DFT results

LuScInF7 in Amm2, No. 38 by PBEsol → me* 1.25 mₑ
chalcopyrite ZnSnSb2 by HSE06 → calculated electronic band gap 0.50 eV [measured: band gap = 0.4 eV]
AgZrRuRh in F-43m, No. 216, cell parameters taken from MgZrRuRh by r2SCAN → calculated electronic band gap 0.00 eV
NbVN in P31m, No. 157 by MACE-MPA-0 (machine-learned potential) → cell volume per atom 12.2 Å³ per atom
La4GaPS2 in P2/m by r2SCAN → cell volume per atom 27.7 Å³ per atom
BeAg2IBr3 in Cm, No. 8 by GFN1-xTB (tight binding) → bulk modulus 19 GPa
MgLaPtAu in R3m, No. 160 by N12 → cell volume per atom 22.0 Å³ per atom
RhCu2Al in F-43m, No. 216 by MS-PBEl → formation energy from the elements -0.41 eV/atom
ordered In0.25Ga0.75As in P-4m2, No. 115 by OFR2 → cell volume per atom 23.8 Å³ per atom
PbHg2ZnTe4 in Pmm2, No. 25 by r²SCAN0 → calculated Eg (direct) 1.972 eV
YGaN2 in P-4m2, No. 115, under uniaxial strain of -0.5% in the [100] direction by PBEsol on HSE06 bands+SOC → directionally averaged hole mobility at 300 K 43.83 cm2/V·s, hole mobility parallel to the applied stress at 300 K 31.67 cm2/V·s, average hole mobility perpendicular to the stress at 300 K 49.90 cm2/V·s
D03 Fe3Ge by PBEsol (remark: without LO-TO splitting) → highest Γ-point phonon frequency 268 1/cm
Fe2Sb2O7 in C2/m, No. 12 by mTASK (remark: not the ground state) → magnetization M 0.75 μ_B/atom
Co2AlGe2 in P-3m1, No. 164, +1% (0001) biaxial strain by HSEsol+SOC → calculated electronic band gap 0.00 eV
Ba2PdPtH8 in C2/m, No. 12 by HSE06 → cell volume per atom 14.4 Å³ per atom
CdRhNiPb in F-43m, No. 216 by PBEsol → lowest zone-center optical phonon frequency (negative if imaginary) 94.94 1/cm
Ca3Se2Te in P-3m1, No. 164, under an applied pressure of 1 GPa by r2SCAN (remark: without LO-TO splitting) → highest Γ-point phonon frequency 252 1/cm
Ti4Mn in I4/m by HSE03 → cell volume per atom 15.6 Å³ per atom
Ca4SSe2Te in P-4m2, No. 115 by PBEsol (remark: doubtful) → harmonic mean of the directional hole effective masses 1.648 mₑ
Cu3TaS2Te2 in Cmm2, No. 35 by r2SCAN → static dielectric constant ε0 7.5
Nb8Ni3Ru in C2/m, -3% biaxial strain in the (001) plane by N12 → density of states within about 0.4 eV of the Fermi energy 1.002 states/eV per atom, energy relative to the unstrained structure 24.59 meV per atom, mean biaxial stress (tension positive) -7.665 GPa
Ti3Pd5 in P4/mmm, +1.5% biaxial strain in the (001) plane by MEAM (force field) → lowest zone-center optical phonon frequency (negative if imaginary) 78.71 1/cm
K2Li2SeTe in P4mm, No. 99 by PET-MAD-S 1.6 (machine-learned potential) → single-crystal elastic constant C44 12.39 GPa, Hill-averaged Poisson ratio 0.239, aggregate compressional wave velocity VP 3.746 km s⁻¹, shear sound speed (polycrystalline) 2.192 km s⁻¹, θD from elastic constants 241.1 K
cubic TiC, under uniaxial strain of +0.5% in the [110] direction by PET-OMat-S (machine-learned potential) (remark: without LO-TO splitting) → highest Γ-point phonon frequency 468 1/cm
In6Al2Sb5As3 in Cm, No. 8 by PET-OMat-S (machine-learned potential) → Hill-averaged shear modulus GH 22.97 GPa, Hill-averaged Young's modulus 58.61 GPa, Hill-averaged Poisson ratio 0.276, HV (empirical estimate) 3.468 GPa, aggregate compressional wave velocity VP 3.817 km s⁻¹, shear sound speed (polycrystalline) 2.123 km s⁻¹
TaWS2Se2 in P3m1, No. 156, +3% (0001) biaxial strain by r²SCAN+D3(BJ) → out-of-plane strain normal to (0001) -0.943 %
ZrZn2Si in P4/mmm, on the lattice of TiZn2Si by LDA → calculated electronic band gap 0.00 eV
SrZnSeO5 in C2/c, No. 15 by HSE06 (remark: without LO-TO splitting) → highest Γ-point phonon frequency 779 1/cm
Mo2Al in I4/mcm, No. 140 by r2SCAN → calculated electronic band gap 0.00 eV
FeCuN in P4/nmm, No. 129, under an applied pressure of 12 GPa by r²SCAN+SOC → magnetization M 1.13 μ_B/atom
ZnIr2S4 in Fd-3m by LDA → cell volume per atom 17.3 Å³ per atom
Zr2Zn2Al3In in Fmmm, No. 69 by PET-OMat-S (machine-learned potential) → formation energy from the elements -0.40 eV/atom